First-principles data

Calculations on bcc Ag with GGA-PBEsol yield a volume of 16.8 Å³/atom. In the lab, Ag (Fm-3m) shows a volume of 17.06 Å³/atom (diffraction). With MACE-MPA-0 (machine-learned potential), we obtain for Sc3ZnAl3Si2 (P-62m) a volume of 17.2 Å³/atom. With MACE-MPA-0+D3(BJ) (machine-learned potential), we obtain for Zn2In4Se7S (#6) a volume of 26.2 Å³/atom. With r²SCAN, we obtain for Y2SbTe (R-3m) a volume of 29.7 Å³/atom. With TM, we obtain for FeCoN2 (#115) a volume of 9.3 Å³/atom. Calculations on Sc2VAsO8 (I-4m2) with PET-MAD-S 1.6 (machine-learned potential) yield a volume of 11.7 Å³/atom. Calculations on β-Ge3N4 (P63/m) with GGA-PBEsol yield a volume of 12.4 Å³/atom. With MACE-MPA-0 (machine-learned potential), we obtain for Mn5FeC2 (#31) a volume of 9.1 Å³/atom. With GGA-PBEsol, we obtain for ZrRhAg2 (#139) a volume of 16.5 Å³/atom. With r²SCAN, we obtain for PtAuSn4 (#123) a volume of 24.0 Å³/atom. Calculations on Fe2Ge (P-62m) with GGA-PBEsol yield a volume of 12.0 Å³/atom. With GGA-PBEsol, we obtain for Cu2ZnSiS3Te (#9) a volume of 19.6 Å³/atom. With GGA-PBEsol, we obtain for Ag3Zn3Al2 (C2/m) a volume of 15.7 Å³/atom. Calculations on SrBi2HfS5O (#1) with GGA-PBEsol yield a volume of 24.5 Å³/atom. Calculations on ordered AlP0.6As0.4 (#8) with GGA-PBEsol yield a volume of 21.5 Å³/atom. Calculations on Mo3Cr (#123) with PET-OMat-S (machine-learned potential) yield a volume of 14.8 Å³/atom. With GGA-PBEsol, we obtain for EuSnF7 (#4) a volume of 15.7 Å³/atom. Experimentally, it has a volume of 15.08 Å³/atom (293 K, diffraction). With GGA-PBEsol, we obtain for ZrGa2 (#65) a volume of 17.3 Å³/atom. When it is measured, the volume is 17.69 Å³/atom (diffraction). With r²SCAN, we obtain for SrPtSb (#187) a volume of 26.9 Å³/atom. With GGA-PBEsol, we obtain for TaGe (#216) a volume of 24.2 Å³/atom. Calculations on CsRbLi2Mo2O8 (#143) with MACE-MPA-0 (machine-learned potential) yield a volume of 19.8 Å³/atom. With GGA-PBEsol, we obtain for Ta3Mo3CN5 (P2) a volume of 10.3 Å³/atom. Calculations on MgLaY (#107) with r²SCAN yield a volume of 31.8 Å³/atom. With PET-MAD-S 1.6 (machine-learned potential), we obtain for Fr2ZnCdSbAs (#8) a volume of 37.2 Å³/atom. With PET-OMat-S (machine-learned potential), we obtain for Li3AcP2 (#164) a volume of 19.0 Å³/atom. Calculations on SrPd2Al (#166) with GGA-PBEsol yield a volume of 21.5 Å³/atom. Calculations on LuVO3 perovskite with r²SCAN yield a volume of 10.9 Å³/atom. With LDA, we obtain for BiTeSe4 (P2/m) a volume of 26.2 Å³/atom. With r2SCANh, we obtain for Al2In2PAsSb2 (Amm2) a volume of 27.7 Å³/atom. With r²SCAN, we obtain for Mg4Cd3Hg3S2Se8 (#6) a volume of 27.3 Å³/atom. Calculations on Co2Ni2Cu (#164) with GGA-PBEsol yield a volume of 10.5 Å³/atom. Calculations on ZnIn2S4 (#111) with PET-OMat-S (machine-learned potential) yield a volume of 24.7 Å³/atom. As measured, ZnIn2S4 (R3m) has a volume of 22.65 Å³/atom (diffraction).